{"formula": "TiSi2-type Al2Ru", "case": "Se_Ru, substitution level 1/8", "xc": "HSE12", "theoretical widest DOS gap near the Fermi level EF [eV]": 0.375, "theoretical ε(lowest unoccupied) − ε(highest occupied) [eV]": 0.375, "lab value": "undoped Al2Ru (Fddd): band gap 0.3 eV (polycrystal, 95% dense, Arrhenius fit of resistivity above 500 K)"}
{"formula": "Pt3SnS2Se6", "case": "neutral V_Se (site 6 of 6) in a sheet, 36-atom supercell", "xc": "GFN1-xTB (tight binding)", "theoretical widest DOS gap near the Fermi level EF [eV]": 0.659, "theoretical ε(lowest unoccupied) − ε(highest occupied) [eV]": 0.659}